Computed values

PET-OMAD-S+D3(BJ) (machine-learned potential) run on Lu4Te3SeS3 (space group C2) (remark: without LO-TO splitting) finished: highest Γ-point phonon frequency = 327 cm⁻¹
DFT-PBEsol run on V4Cr (space group R-3m), [11-20]–[0001] shear strain: +1.5% finished: computed band gap = 0.00 eV
rev-vdW-DF2 run on IrTeBr (space group P3m1) finished: C13 = 20.95 GPa, C33 = 25.74 GPa, C44 = 12.11 GPa, Poisson's ratio (Voigt–Reuss–Hill average) = 0.273
DFT-r2SCAN run on LiFeBr4 (space group Cmmm) (remark: doubtful: it relaxed to a cell whose proportions differ from the given one's by over 8%) finished: hole conductivity effective mass (directional harmonic mean) = 1.259 m₀, max. Γ phonon freq. (computed cell) = 328.8 cm⁻¹, largest single-site spin moment (m_max) = 3.963 Bohr magnetons
PET-OMat-S (machine-learned potential) run on ScRhCu2 (space group I4/mmm) finished: bulk modulus B = 133 GPa
DFT-r2SCAN run on ScZrRu2 (space group P4/mmm) finished: formation energy = -0.72 eV per atom
DFT (LDA) run on BaSb2Te4 (space group R-3m) (remark: doubtful: the gap is so narrow that the bands may be inverted) finished: conduction-band effective mass = 0.12 m₀
DFT-PBEsol run on Sr6S5 (space group C2/m) (remark: without LO-TO splitting) finished: highest Γ-point phonon frequency = 229 cm⁻¹
optB88-vdW run on Ti4MoWC4 (space group Pm) finished: computed band gap = 0.00 eV
PBEsol+D3 run on cubic BAs (space group F-43m), -3% uniaxial strain along [001] finished: computed smallest valence-to-conduction band gap at the same k-point = 2.965 eV [observed: unstrained BAs (F-43m): smallest direct gap 4.12 eV (298 K, ellipsometry)]
DD-r2SCANH run on AlBN2 (space group P3m1), at p = 10 GPa finished: computed band gap = 6.36 eV
DFT-r2SCAN run on ZrIr2Zn (space group Fm-3m) finished: DOS near E_F (about ±0.2 eV) = 0.103 states/eV per atom, directionally averaged bare plasma frequency = 2.089 eV, bulk resistivity × MFP, directional mean = 74.91 10⁻¹⁶ Ω m²
DFT-PBEsol run on HfSn2C3 (space group P3m1) finished: hole conductivity effective mass (directional harmonic mean) = 0.491 m₀, VRH shear modulus G = 64.56 GPa, isotropic Young's modulus in the Voigt–Reuss–Hill (VRH) scheme = 168.2 GPa, C11 = 258.4 GPa, C12 = 95.84 GPa
vdW-DF3-opt1 run on K4BeAs2 (space group R-3m) finished: computed band gap = 0.83 eV
DFT-HSE06 run on Cu4TiTe3S (space group Cm) finished: max. Γ phonon freq. (computed cell) = 393.0 cm⁻¹, mixing enthalpy with respect to I-42m Cu4TiS4 and I-42m Cu4TiTe4 = 13.96 meV/atom
DFT-PBEsol run on Al3Sb2As (space group Cm) finished: hole conductivity effective mass (directional harmonic mean) = 0.201 m₀, VRH shear modulus G = 31.61 GPa, isotropic Young's modulus in the Voigt–Reuss–Hill (VRH) scheme = 80.29 GPa, Poisson's ratio (Voigt–Reuss–Hill average) = 0.270, Vickers hardness (empirical model) = 4.773 GPa
DFT-r2SCAN run on scheelite-type calcium molybdenum oxide (space group I41/a), +3% strain along [110], no Poisson relaxation (remark: without LO-TO splitting) finished: highest Γ-point phonon frequency = 887 cm⁻¹ [observed: unstrained CaMoO4 (I41/a): highest zone-centre phonon 877 cm⁻¹ (Raman spectroscopy)]
SevenNet-0 (machine-learned potential) run on Ba2Mg3Zn (space group R-3m) (remark: without LO-TO splitting) finished: highest Γ-point phonon frequency = 179 cm⁻¹
DFT-PBEsol run on LiZnSO4F (space group C2/c) finished: mean atomic volume = 11.1 Å³/atom
DFT-PBEsol run on CoNi2Cd3 (space group P4/mmm) (remark: without LO-TO splitting) finished: highest Γ-point phonon frequency = 218 cm⁻¹
mBEEF run on Cd5S4Te (space group I-4) finished: computed smallest valence-to-conduction band gap at the same k-point = 1.609 eV [observed: CdS0.8Te0.2 (alloy, wurtzite, P63mc): optical gap 2.0 eV (film, direct allowed transition, optical transmission)]
DFT-PBEsol run on zinc-blende beryllium selenide finished: mean atomic volume = 16.9 Å³/atom
DFT-HSE06 run on HfAlSe (space group P4/nmm) finished: computed band gap = 0.00 eV
DFT-PBEsol run on BeHgGe2P4 (space group I-4) (remark: without LO-TO splitting) finished: highest Γ-point phonon frequency = 538 cm⁻¹
DFT-PBEsol run on Ba3OSe2 (space group P-3m1) finished: bulk modulus B = 47 GPa
rMS-RPBEl run on trinickel boride (space group R-3c) finished: DOS near E_F (about ±0.2 eV) = 0.464 states/eV per atom
r2SCAN+rVV10 run on YZnPO (space group R-3m), [1-100]–[11-20] shear strain: +6.75% finished: computed band gap = 0.99 eV
RPA@r2SCAN run on HfGe (space group Fm-3m) finished: formation energy = -0.57 eV per atom
DFT-PBEsol run on Cd3HgZn3S7 (space group R3m) finished: C13 = 46.96 GPa, C33 = 120.8 GPa, C44 = 18.84 GPa, Poisson's ratio (Voigt–Reuss–Hill average) = 0.351, polycrystalline longitudinal sound velocity = 4.331 km s⁻¹, isotropic aggregate V_S = 2.074 km s⁻¹
PET-OMAD-S (machine-learned potential) run on SrPdPt3Ag (space group R3m) finished: isotropic aggregate V_S = 2.067 km s⁻¹, θ_D from elastic constants = 263.2 K
AM05 run on Mn4Fe2GeSi (space group P-4m2), at p = 16 GPa (remark: doubtful) finished: DOS near E_F (about ±0.2 eV) = 0.424 states/eV per atom, spin polarization near E_F = 61.37 %, largest single-site spin moment (m_max) = 2.333 Bohr magnetons
DFT-PBEsol run on scandium pyrosilicate (space group P21/c), in the Y2Si2O7 lattice finished: ε(0) = 20.7